Ga4GeSi2As6Se3 in C2 by DFT-r2SCAN → shear modulus 34 GPa, elastic modulus (E) 84 GPa
CdAg4Ba(041) slab in Cmmm by DFT-PBEsol → work function φ 3.27 eV
ordered MoGa0.75Al4.25 in C2 by DFT-PBEsol → computed bandgap 0.00 eV
Co5B16 in Pmma by DFT-r2SCAN → volume 7.2 A^3/atom
MoTiNa2O6 in R3 by DFT-r2SCAN → net spin moment 0.00 μB/atom
Y2O5C in Cmcm by DFT-r2SCAN → ΔE_f -3.06 eV atom⁻¹
ScVO3 in Pnma by HSE06, on the structure from r2SCAN+U → high-frequency dielectric constant 5.00
TaSi2 in I4/mmm by DFT-r2SCAN → bulk modulus K 192 GPa; vs experiment: TaSi2 (P6422): bulk modulus 192.5 GPa (295 K, resonant ultrasound spectroscopy)
FeNiSb6 in C2/m by DFT-r2SCAN → bulk modulus K 88 GPa
AlLa3CO4 in P4/nmm by DFT-r2SCAN → ΔE_f -2.67 eV atom⁻¹
GeVO3 in R-3 by r2SCAN+U → volume 10.1 A^3/atom
ZrRbCsTe3 in P2_1/c by DFT-r2SCAN → computed bandgap 0.60 eV